Computed values

WSSe (R3m, rhombohedral), 2D sheet, 2 monolayers by LDA => calculated energy gap 1.09 eV; vs observed: WSSe (R3m): optical gap = 1.77 eV (film, 1 layer, 295 K, micro-photoluminescence peak)
indium gallium phosphide InGaP2 (Cm, monoclinic) by r²SCAN => calculated widest gap in the density of states around E_F 1.153 eV, calculated highest occupied to lowest unoccupied eigenvalue gap 1.153 eV; vs observed: InGaP2 (phase not stated): band gap = 1.8 eV
ScAlCTe (R3m, rhombohedral) by PBEsol => unit cell dimension a 3.799 Å, lattice parameter c 20.52 Å, crystallographic density D_x 4.109 g/cm³, mean nearest-neighbour (NN) spacing 2.167 Å, smallest interatomic separation 1.888 Å
Al3As2Sb (I-4m2, tetragonal), Al_Sb[0] center, 30-atom supercell, elemental reference states by PBEsol => energy of formation 2.50 eV
PbSi5C6 (P3m1, trigonal), Va_C[0] center (site 5 of 6), supercell of 36 atoms by PBE => mean outward displacement of first-shell atoms from the defect site -0.027 Å, maximum atomic displacement in the host lattice 0.233 Å
Mo-Re compound Mo2Re (Fmmm, orthorhombic), (001) surface, 19.9 Å thick film by PBE => surface energy γ 2.95 J m⁻²
(100) Cu2GaBS4 surface (I-4, tetragonal), 7.6 Å thick film by PBE+D3(BJ) (remark: doubtful: it includes the strain energy of another functional's geometry) => surface energy γ 1.36 J m⁻²
Sn2GeSi (P3m1) by PET-OMat-S (machine-learned potential) => mean atomic volume 29.0 A^3/atom
hafnium titanium nitride HfTiN2 (Pmmn, orthorhombic), (001) surface, 15.8 Å thick film by r2SCAN+D3(BJ)-ATM => surface energy γ 2.78 J m⁻²
zinc-blende InSb (F-43m) by PBE (remark: doubtful) => polycrystalline longitudinal sound velocity 3.253 km/s, shear sound speed (polycrystalline) 1.662 km/s, θ_D from elastic constants 166.4 K; vs observed: longitudinal speed of sound = 3.59 km/s (293 K), transverse speed of sound = 1.91 km/s (293 K), Debye temperature = 208 K (zincblende, from elastic constants, referred to 0 K)
CdZrNi2In (Cmmm) by PBEsol => mean atomic volume 16.6 A^3/atom
WMoS4 (C2/m), sheet, 1 layer by TPSS => calculated direct band gap 1.814 eV; vs observed: bulk Mo0.5W0.5S2 (alloy, 2H, P63/mmc): smallest direct gap = 1.94 eV (80 K, reflectance spectroscopy)
PbNCSCl (P2_1/m, monoclinic) by LDA => effective mass of electrons 0.88 mₑ
hafnium zirconium nitride HfZrN2 (P-6m2, hexagonal), (11-20) surface, 9.5 Å thick film by PBEsol => density of states N(E) averaged over approximately E_F ± 0.2 eV 0.507 states/eV per atom
TiNb5C3N3 (Cm, monoclinic), O_C center (site 2 of 3), doped with 16.7% oxygen by LDA => density of states N(E) averaged over approximately E_F ± 0.4 eV 0.384 states/eV per atom
lead silicide PbSi11 (P3m1, trigonal), B_Si center (site 5 of 11), substitution level 1/44 by PET-OMAD-S (machine-learned potential) => substitutional energy 0.49 eV